Computed values

We ran optB88-vdW on the corundum-type rhodium(III) oxide (0001) surface (4.6 Å film) (remark: doubtful: it includes the strain energy of another functional's geometry) and found that its surface energy is 1.55 J/m².
We ran GGA-PBE on a 2D sheet of BiSbSnTe4 and found that its lattice parameter a is 4.400 angstrom and its thickness between the outermost atoms is 11.21 angstrom.
We ran HSE on a 2D sheet of copper(I) iodide (CuI) [P3m1] (4 layers) and found that its theoretical min. direct gap is 2.949 eV. In the lab, bulk CuI (F-43m) shows a band gap of 2.95 eV (298 K).
When the ordered Ga0.5Al0.5N (11-20) surface [P3m1] (6.3 Å film) is calculated with PBEsol+D3, the VBM depth below vacuum is 5.86 eV.
We ran GGA-PBEsol on Li8Ag4Bi3Sb [P-43m] and found that its formation energy per atom is -0.40 eV atom⁻¹.
When Al6P2As3Sb [Cm] is calculated with PET-MAD-S 1.6 (machine-learned potential), the formation energy per atom is -0.55 eV atom⁻¹.
We ran r2SCAN+D3(BJ) on a (001) film of CuAl4 (about 12 Å thick ({311} on the underlying cubic axes), with Sn for the outermost Al) and found that its work function Φ is 4.15 eV.
When O4SiW [P-4m2] is calculated with rev-vdW-DF2, the lattice parameter a is 2.947 angstrom, the unit-cell parameter c is 8.444 angstrom, the volumetric mass density is 6.247 g/cc, the average nearest-neighbor distance ⟨dNN⟩ is 1.795 angstrom and the mean interatomic distance between tungsten and its 4 nearest neighbouring atoms is 1.918 angstrom.
When the CaSb2Zn2 (11-20) surface [P-3m1] (4.4 Å film) is calculated with LDA, the VBM depth below vacuum is 4.78 eV.
We ran GGA-PBEsol on the AlGaNiPd (110) surface [P4mm] (6.2 Å film) and found that its average nearest-neighbor distance ⟨dNN⟩ is 2.483 angstrom, its geometric slab thickness excluding atomic radii is 4.520 angstrom and its minimum interatomic distance is 2.374 angstrom.
We ran LDA on a neutral Ni vacancy in O1-NiO2 [P-3m1] (under -0.5% of biaxial strain in the (0001) plane, 27-atom cell) and found that its M_tot per cell is 4 μB and its largest on-site spin moment is 0.595 μB.
We ran optB88-vdW on the N5Sc3Y2 (010) surface [Immm] (9.3 Å film) and found that its VBM depth below vacuum is 3.59 eV.
When a neutral Sb vacancy in Li2PtSb [F-43m] (32-atom cell, from the pure elements) is calculated with optB88-vdW (remark: doubtful: it includes the strain energy of another functional's geometry), the E_form is 0.92 eV.
We ran r²SCAN on Ge4Pb3Si4Sn [Cm] and found that its volumetric mass density is 5.927 g/cc, its average nearest-neighbor distance ⟨dNN⟩ is 2.487 angstrom, its lattice parameter a is 13.97 angstrom, its lattice constant b is 4.215 angstrom, its unit-cell parameter c is 12.05 angstrom and its cell angle beta (conventional cell) is 115.5 deg.
We ran r²SCAN on the point defect V_S⁰ in ordered BeSe0.75S0.25 [P-43m] (64-atom cell, from the pure elements) and found that its E_form is 5.66 eV.
When the AsPSnZn (010) surface [Cc] (12.2 Å film) is calculated with r2SCAN+rVV10, the EA is 4.49 eV.
We ran GGA-PBEsol on the NbSi4W (100) surface [Cmmm] (4.6 Å film) and found that its work function Φ is 4.36 eV.
We ran GGA-PBEsol on the Si5Sn (11-20) surface [P3m1] (4.0 Å film, hydrogen-capped) and found that its VBM depth below vacuum is 5.05 eV.
We ran optB88-vdW on Zr substituting for Th in ThCr2Si2 [I4/mmm] (1 in 5) (remark: doubtful: it includes the strain energy of another functional's geometry) and found that its ΔE_sub is 0.67 eV.
We ran HSE on AlAsInP [R3m] and found that its theoretical min. direct gap is 1.405 eV.
We ran GGA-PBEsol on the GeO4Ti (001) surface [P-421m] (11.8 Å film) and found that its surface energy is 1.96 J/m².
When a sheet of 2H-TaS2 [P63/mmc] (3 layers) is calculated with LDA, the work function Φ is 6.08 eV. Measurements on TaS2 (P63/mmc) find a work function of 5.6 eV.
We ran r²SCAN on the (100) face of lanthanum copper oxysulfide (LaCuOS) [P4/nmm] (3.9 Å film) and found that its VBM depth below vacuum is 4.27 eV.
We ran r²SCAN on Ge2HfO16SiSn4 [Fmmm] and found that its formation energy per atom is -2.17 eV atom⁻¹.